Computed values

Formula	Space group	Case	Theory	Result	experimental value
Z phase (NbCrN)	-	+1.2% (001) biaxial strain	PET-OMat-S (machine-learned potential)	volume 11.5 Å^3/atom	unstrained NbCrN (P4/nmm): volume 11.36 Å³/atom (diffraction)
Nb4AsP3	C2	+1% biaxial strain in the (001) plane	DFT (PBE)	a 4.824 Å; b 11.61 Å; lattice parameter c 4.757 Å; calculated density 6.724 g/cm³; nearest-neighbor distance averaged over all atoms 2.553 Å; minimum first-shell distance around Nb 2.541 Å	-